YRhPt (Imma, no. 74) by DFT (r2SCAN) => E_form -1.00 eV/atom
NaLiTe (F4̄3m, no. 216) by DFT-PBEsol => E_form -0.91 eV/atom
Li₂SiTeO₆ (R3, no. 146) by RPA@r²SCAN => E_form -2.10 eV/atom
Ag3AuSe2 (R-3m) by MACE-MPA-0 (machine-learned potential) => E_form 0.00 eV/atom; vs lab value: Ag3AuSe2 (I4132): formation enthalpy = -77.17 kJ/mol (powder, 298.15 K, EMF of solid-state galvanic cells)
Na₂CuNbS₄ (I4̄2m, no. 121) by PET-OMat-S (machine-learned potential) => E_form -0.87 eV/atom
Ni₈LiCu₃ (P3̄m1, no. 164) by r²SCAN+rVV10 => E_form 0.04 eV/atom
Ti₄IrAu (P4/mmm, no. 123) by DFT (LDA) => E_form -0.54 eV/atom
ordered Mg₀.₂₅Cd₀.₇₅Te (P3m1, no. 156) by DFT-PBEsol => E_form -0.49 eV/atom
HgZn₂Se₃ (Cc, no. 9) by BEEF-vdW => E_form -0.50 eV/atom
Sr₂Ca₂MgCdAs₂Sb₂ (Cm, no. 8) by hybrid DFT (HSE06) => E_form -1.08 eV/atom
Ta3B2 (P4/mbm) by SOGGA => E_form -0.75 eV/atom
Pb₄SnS₅ (C2/m, no. 12) by DFT-PBEsol => E_form -0.54 eV/atom
IrAl (P3m1) by RPA@r²SCAN => E_form -0.42 eV/atom; vs lab value: IrAl (Pm-3m): formation enthalpy = -185 kJ/mol (give or take 0.018, by direct synthesis calorimetry)
ordered AlP₀.₅Sb₀.₅ (Pmc2₁, no. 26) by hybrid DFT (HSE06) => E_form -0.46 eV/atom
W6B3C (Amm2) by MACE-MPA-0 (machine-learned potential) => E_form -0.11 eV/atom
ScAl2GaN4 (Pmm2) by DFT-PBEsol => E_form -1.24 eV/atom
MgCd₂Zn₃Te₆ (P3m1, no. 156) by MACE-MPA-0 (machine-learned potential) => E_form -0.55 eV/atom
LiAg₂In₃O₆ (C2/m, no. 12) by DFT-PBEsol => E_form -1.26 eV/atom
In₂GaAs₂Sb (Cm, no. 8) by DFT-PBEsol => E_form -0.16 eV/atom
TiRh₅ (Cmmm, no. 65) by hybrid DFT (HSE06) => E_form -0.53 eV/atom
Ba₂Al₃GaO₈ (P1, no. 1) by hybrid DFT (HSE06) => E_form -2.95 eV/atom
BaCaZnSb₂ (Cmc2₁, no. 36) by DFT-PBEsol => E_form -0.88 eV/atom
BaLaTe₂ (R3̄m, no. 166) by DFT (r2SCAN) => E_form -1.95 eV/atom
Ti₂PdAl₈ (P4/mmm, no. 123) by hybrid DFT (HSE06) (remark: doubtful: it includes the strain energy of another functional's geometry) => E_form -0.47 eV/atom
MnSe₂ (P6₃/mmc, no. 194) by optB88-vdW (remark: not the ground state; doubtful) => E_form -0.35 eV/atom; vs lab value: MnSe2 (Pa-3): formation enthalpy = -40 kcal/mol
BaGa₂Ge₂ (I4/mmm, no. 139) by DFT-PBEsol => E_form -0.40 eV/atom
cubic K2SiH6 (Fm-3m) by DFT (LDA) => E_form -0.31 eV/atom
MgZnPb₂Br₈ (C2/m, no. 12) by r²SCAN+D3(BJ) => E_form -1.34 eV/atom
ordered MgGe₀.₅Si₀.₅ (Amm2, no. 38) by DFT (r2SCAN) => E_form -0.04 eV/atom
CaRh₂O₆ (P3̄1m, no. 162) by DFT (LDA) (remark: doubtful) => E_form -1.59 eV/atom
Pb3ZnS3Te (Pm) by DFT-PBEsol => E_form -0.40 eV/atom
AlSe (Fm3̄m, no. 225) by HSE06+D3(BJ) => E_form -0.49 eV/atom